According to PET-OMat-S (machine-learned potential), the hafnium zirconium titanium silicide HfZrTi2Si8 (C222) (remark: without LO-TO splitting) has a highest-frequency Γ mode without LO–TO splitting of 396 cm^-1.
According to PET-OMAD-S (machine-learned potential), the tantalum molybdenum carbide Ta4MoC5 (C2/m) (remark: without LO-TO splitting) has a highest-frequency Γ mode without LO–TO splitting of 702 cm^-1.
At the MACE-MPA-0 (machine-learned potential) level, the Mn-Fe-Pt compound MnFe2Pt (P-6m2) (remark: without LO-TO splitting) shows a highest-frequency Γ mode without LO–TO splitting of 199 cm^-1.
According to rev-vdW-DF2, boron nitride (BN) (P-6m2) (+3% biaxial strain in the (0001) plane) (remark: without LO-TO splitting) has a highest-frequency Γ mode without LO–TO splitting of 1187 cm^-1. As measured, unstrained BN (hexagonal, P63/mmc) has a highest zone-centre phonon of 1370 cm⁻¹ (Lorentz oscillator parameters from literature infrared data).
According to PET-OMAD-S (machine-learned potential), ordered Sc0.8In0.2N (R-3m) (remark: without LO-TO splitting) has a highest-frequency Γ mode without LO–TO splitting of 640 cm^-1.
At the DFT (PBEsol) level, anti-CdCl2-type dicesium oxide (+2.4% biaxial strain in the (0001) plane) (remark: without LO-TO splitting) shows a highest-frequency Γ mode without LO–TO splitting of 271 cm^-1.
According to DFT (PBE), dicesium trisulfide (Cs2S3) (Cmc2_1) (remark: without LO-TO splitting) has a highest-frequency Γ mode without LO–TO splitting of 452 cm^-1.
According to PET-OMat-S (machine-learned potential), IrCo7 (P-6m2) (remark: without LO-TO splitting) has a highest-frequency Γ mode without LO–TO splitting of 274 cm^-1.
At the SevenNet-0 (machine-learned potential) level, In5P2As2Sb (R3m) (remark: without LO-TO splitting) shows a highest-frequency Γ mode without LO–TO splitting of 307 cm^-1.
At the DFT (PBE) level, Cd4Zn2S5Te (P3m1) (at 0.5 GPa) (remark: without LO-TO splitting) shows a highest-frequency Γ mode without LO–TO splitting of 314 cm^-1.
According to DFT (PBEsol), B1 sodium iodide (+2.4% biaxial strain in the (110) plane, other dimensions held) (remark: without LO-TO splitting) has a highest-frequency Γ mode without LO–TO splitting of 109 cm^-1. In the lab, NaI (Fm-3m) shows a highest zone-centre phonon of 115 cm⁻¹ (film, far-infrared transmission).
At the DFT (PBE) level, Al3P2As (P3m1) (+1% uniaxial strain along [0001]) (remark: without LO-TO splitting) shows a highest-frequency Γ mode without LO–TO splitting of 450 cm^-1.
At the PET-MAD-S 1.6+D3(BJ) (machine-learned potential) level, Ga4TeSe2S (P3m1) (remark: without LO-TO splitting) shows a highest-frequency Γ mode without LO–TO splitting of 324 cm^-1.
According to PET-OMat-S (machine-learned potential), the Pd-Ni compound PdNi (P-6m2) (remark: without LO-TO splitting) has a highest-frequency Γ mode without LO–TO splitting of 245 cm^-1.
According to DFT-LDA, tetragonal rutile tin(IV) oxide (+2.4% shear strain between [001] and [100]) (remark: without LO-TO splitting) has a highest-frequency Γ mode without LO–TO splitting of 749 cm^-1. Experimentally, unstrained SnO2 (rutile, P42/mnm) has a highest zone-centre phonon of 782 cm⁻¹ (single crystal, B2g).
At the SevenNet-l3i5 (machine-learned potential) level, the Nb-Cu compound NbCu (R-3m) (remark: without LO-TO splitting) shows a highest-frequency Γ mode without LO–TO splitting of 175 cm^-1.
At the PET-OMat-S (machine-learned potential) level, the indium gallium nitride InGa2N3 (I-4m2) (+1% uniaxial strain along [001]) (remark: without LO-TO splitting) shows a highest-frequency Γ mode without LO–TO splitting of 619 cm^-1.
At the WC level, the sodium cesium selenide NaCsSe (P4/nmm) (remark: without LO-TO splitting) shows a highest-frequency Γ mode without LO–TO splitting of 195 cm^-1.
According to DFT (PBEsol), BaH2 (Pnma) (+2.4% uniaxial strain along [100], other dimensions held) (remark: without LO-TO splitting) has a highest-frequency Γ mode without LO–TO splitting of 955 cm^-1.
According to DFT (PBE), GeSiO4 (Cmmm) (on the lattice of HfSiO4) (remark: without LO-TO splitting) has a highest-frequency Γ mode without LO–TO splitting of 682 cm^-1.
At the PET-OMat-S (machine-learned potential) level, Co2Cu (P-3m1) (remark: without LO-TO splitting) shows a highest-frequency Γ mode without LO–TO splitting of 284 cm^-1.
At the BLYP level, PdTe2 (P-3m1) (remark: without LO-TO splitting) shows a highest-frequency Γ mode without LO–TO splitting of 160 cm^-1.
According to MACE-MPA-0 (machine-learned potential), tetragonal strontium hafnium oxide (I4/mcm) (remark: without LO-TO splitting) has a highest-frequency Γ mode without LO–TO splitting of 787 cm^-1.
At the DFT (PBEsol) level, a 2D form of GST-124 (GeSb2Te4) (remark: without LO-TO splitting) shows a highest-frequency Γ mode without LO–TO splitting of 194 cm^-1.
At the Stillinger-Weber (force field) level, Hg2ZnTe3 (Imm2) (remark: without LO-TO splitting) shows a highest-frequency Γ mode without LO–TO splitting of 259 cm^-1.
According to PET-MAD-S 1.6+D3(BJ) (machine-learned potential), a sheet of WSe2 (remark: without LO-TO splitting) has a highest-frequency Γ mode without LO–TO splitting of 305 cm^-1.
According to SevenNet-0 (machine-learned potential), sodium lanthanum titanate (NaLaTi2O6) (I-42m) (remark: without LO-TO splitting) has a highest-frequency Γ mode without LO–TO splitting of 779 cm^-1.
According to DFT (PBEsol), ordered Mg0.5Zn0.5Se (R3m) (+1.5% uniaxial strain along [0001]) (remark: without LO-TO splitting) has a highest-frequency Γ mode without LO–TO splitting of 289 cm^-1.
According to PET-OMat-S (machine-learned potential), ordered W0.5Mo0.5O3 (P4mm) (remark: without LO-TO splitting) has a highest-frequency Γ mode without LO–TO splitting of 963 cm^-1.
At the MACE-MPA-0 (machine-learned potential) level, Ca3ZnO4 (Imm2) (remark: without LO-TO splitting) shows a highest-frequency Γ mode without LO–TO splitting of 465 cm^-1.
At the PET-OMat-S (machine-learned potential) level, the indium gallium aluminum antimonide InGaAl4Sb6 (P3m1) (remark: without LO-TO splitting) shows a highest-frequency Γ mode without LO–TO splitting of 314 cm^-1.
According to DFT (PBE), yttrium sesquioxide (Y2O3) (P6/mmm) (remark: without LO-TO splitting) has a highest-frequency Γ mode without LO–TO splitting of 629 cm^-1. In the lab, Y2O3 (Ia-3) shows a highest zone-centre phonon of 592 cm⁻¹ (powder, Raman).